Simulation summary

orthorhombic AlGdO3 | PET-OMat, Reuss's bound at 300 K, on a structure that the potential relaxed and DFT didn't | bulk modulus 176 GPa; vs measured: bulk modulus = 191 GPa (orthorhombic perovskite, single crystal, single-crystal XRD)
rock-salt HfN | AM05 | bulk modulus 293 GPa; vs measured: bulk modulus = 260 GPa
half-Heusler SnNiZr | HSE | bulk modulus 134 GPa
H-phase AlTi2N | PET-OMat, Reuss's bound at 300 K, on a structure that the potential relaxed and DFT didn't | bulk modulus 136 GPa; vs measured: bulk modulus = 169 GPa (MAX phase)